Calculated properties

compound & space group & case & method & atomic volume [Å3/atom] & lab value \\
\hline
NbVCSi & R3m & - & r²SCAN & 13 & - \\
Sn2GeTe3 & P-3m1 & -2% biaxial strain in the (11-20) plane & PBE & 30 & - \\
B2 MgSc & - & uniaxially strained by +1.6% along [110] & PBE & 23 & - \\
Mo2RuCoSi2 & Pmmm & - & PBE & 15 & - \\
Ag$_2$Ga intermetallic & P$\bar{6}$2m & under 6 GPa pressure & LDA & 15 & - \\
2H-CuAlO$_2$ & - & +1.2% biaxial strain parallel to (0001) & r²SCAN & 10 & unstrained CuAlO2 (P63/mmc): volume = 9.99 Å³/atom (diffraction) \\
tantalum vanadium nitride TaVN$_2$ & P$\bar{6}$m2 & under 3 GPa pressure & PET-MAD-S 1.6 (machine-learned potential) & 10 & - \\
niobium phosphide NbP & I4$_1$md & -3% biaxial strain parallel to (110) & PBE & 15 & - \\
Sb$_2$S$_2$Te & I4/mmm & under 3 GPa pressure & PBE & 24 & - \\
rock-salt VC & Fm$\bar{3}$m & - & r²SCAN & 9 & volume = 9.14 Å³/atom (diffraction) \\
ordered Ge$_{0.25}$Si$_{0.75}$ & R3m & -0.75% biaxial strain parallel to (0001) & SevenNet-l3i5 (machine-learned potential) & 21 & - \\
SnGe$_6$C & P3m1 & - & GFN1-xTB (tight binding) & 22 & - \\